DFT results

| crystal | symmetry | case | experiment | functional | remark | result |
|---|---|---|---|---|---|---|
| monoclinic PtMnS₄ | P2/m | - | - | DFT-LDA | - | theoretical band-gap energy 0.00 eV |
| trigonal ZrHf₂S₃Se₃ | P3m1 | biaxially strained by -0.75% in the (0001) plane | - | r2SCAN+D3(BJ) | - | electron effective mass 0.46 m_e |
| monoclinic MnCrPGe | Cm | -1% uniaxial strain parallel to [100] | - | LAK | doubtful | electronic DOS in a window of about ±0.4 eV centered on the Fermi energy 0.424 states/eV per atom; largest local spin magnetic moment μ_spin 2.663 Bohr magnetons |
| zinc blende InSb | F4̄3m | - | volume = 33.85 Å³/atom (diffraction) | WC | - | average volume per atom 34.6 Å³/atom |
| monoclinic Pt₃HfSi₄ | Pm | - | - | GGA-PBEsol | - | electronic DOS in a window of about ±0.2 eV centered on the Fermi energy 0.487 states/eV per atom |
| monoclinic HfSi₃O₈ | C2 | - | - | MACE-MPA-0+D3(BJ) (machine-learned potential) | - | average volume per atom 16.6 Å³/atom |
| monoclinic Hg₃SnSe₃Te | Pm | - | - | PET-OMat-S (machine-learned potential) | doubtful: it includes the strain energy of another functional's geometry | enthalpy of formation -0.12 eV per atom |
| cubic Ga₈P₇As | F4̄3m | biaxially strained by +2.25% in the (111) plane | - | GGA-PBE | doubtful | strain along the (111) plane normal -0.872 % |
| wurtzite ZnSe | P6₃mc | - | ZnSe (zinc blende, F-43m): highest zone-centre phonon = 205 cm⁻¹ (powder, 300 K, Raman scattering) | GGA-PBEsol | without LO-TO splitting | highest-frequency Γ mode without LO–TO splitting 214 cm⁻¹ |
| monoclinic Ba₂Ge₂Se₃Te₃ | Cm | - | - | AM05 | - | electronic DOS in a window of about ±0.2 eV centered on the Fermi energy 0.347 states/eV per atom |
| rhombohedral Si₇C₃Ge₄ | R3m | -3% biaxial strain in (0001), no Poisson relaxation | - | GGA-PBE | doubtful | E_strain 17.61 meV per atom |
| InTe | - | sheet | - | HSE06@PBE | - | CBM depth below vacuum 3.85 eV |